Computed values

formula	symmetry	system	theory	remark	result	measured
MgZn3W4O16	P2	O-site N (N_O) (site 8 of 8), on 1 of 32 sublattice sites	hybrid DFT (HSE06)	-	ΔE_sub 5.02 eV	-
RhSn2	I4/mcm	Rh-site Nb (Nb_Rh), on 1 of 8 sublattice sites	AM05	-	average DOS within approximately ±0.4 eV of the Fermi level 0.411 states/eV per atom	-
Sr2PtH6	Cmce	(110) surface, 5.1 Å film	DFT (r2SCAN)	-	γ_surf 0.64 J m-2	-
ScHfIr2(100)	I4/mmm	slab thickness = 6.6 Å	DFT (r2SCAN)	-	E_vac − EF 4.31 eV	-
AuAgSn2	P21/m	-	sX-LDA	-	average DOS within approximately ±0.2 eV of the Fermi level 0.365 states/eV per atom	-
HfSnS2Se2	C2	S-site Cl (Cl_S) (3-fold site), on 1 of 8 sublattice sites	DFT (r2SCAN)	-	ΔE_sub -0.85 eV	-
ZrTi2C3(110)	I4/mmm	slab thickness = 6.7 Å	HISS	doubtful: it includes the strain energy of another functional's geometry	γ_surf 1.71 J m-2	-
Hf2Mo2C3	C2/m	-	PET-OMat-S (machine-learned potential)	-	cell volume per atom 12.9 A^3/atom	-
SnPt7Al4	Cm	distant pair	r²SCAN+SOC	-	average DOS within approximately ±0.4 eV of the Fermi level 0.335 states/eV per atom	-
WO3	Pm-3m	Ag substituting for W, 1 in 8	DFT (PBEsol)	doubtful: the cell isn't fully relaxed	calculated occupied-unoccupied gap 0.000 eV	-
Sr8SiGe3O16	P1	-	DFT (PBEsol)	-	cell volume per atom 14.4 A^3/atom	-
BaIn3Bi(100)	I4mm	slab thickness = 7.3 Å	DFT (PBEsol)	doubtful: the cells may differ in a second way, such as a distortion that only some of them made, so their differences needn't come from the stated change	average DOS within approximately ±0.2 eV of the Fermi level 0.527 states/eV per atom	-
BaCaTi2O6	Pmm2	-	r²SCAN+rVV10	-	effective mass of electrons 0.72 m₀	-
Ti2Mo2Ru(110)	I4/mmm	slab thickness = 4.4 Å	WC	-	average DOS within approximately ±0.2 eV of the Fermi level 1.171 states/eV per atom	-
Sr2PdAl	R3m	(11-20) surface, 4.4 Å film	hybrid DFT (HSE06)	-	calculated band gap 0.00 eV	-
Ca4AuAg2	R-3m	neutral Ca vacancy (V_Ca) (5-fold site), supercell of 28 atoms	r²SCAN+SOC	-	average DOS within approximately ±0.4 eV of the Fermi level 0.627 states/eV per atom	-
Ti2MoCu(110)	P4/mmm	slab thickness = 8.9 Å	EAM (force field)	-	γ_surf 1.66 J m-2	-
IrPd3As8	R-3	As-site Sb (Sb_As) (next to 1 As and 3 Pd), on 1 of 16 sublattice sites	r²SCAN+rVV10+SOC	doubtful: it includes the strain energy of another functional's geometry	ΔE_sub 0.24 eV	-
CsK4H5	C2/m	-	r²SCAN+SOC	-	effective mass of electrons 0.60 m₀	-
Mg14InSn	P4/mmm	neutral N interstitial, 32-atom cell, from the pure elements	r²SCAN+rVV10+SOC	doubtful: it includes the strain energy of another functional's geometry	formation energy E_f -1.84 eV	-
ilmenite-type zinc tin trioxide(0001)	R-3	slab thickness = 9.4 Å	DFT-LDA	-	calculated lowest direct band-gap energy E_dir 1.998 eV	bulk ZnSnO3 (R-3): band gap = 3.7 eV (powder, optical absorption)
Li2SrAg2P2	R-3m	-	DFT (PBEsol)	-	lowest optical phonon frequency at Γ (imaginary shown as negative) 71.36 cm^-1	-
Na2AgCl3(100)	Immm	slab thickness = 7.9 Å	PBEsol+D3(BJ)	-	ionisation energy 5.35 eV	-
A15 Mo3Al	Pm-3n	-	LAK	-	average DOS within approximately ±0.4 eV of the Fermi level 0.406 states/eV per atom	-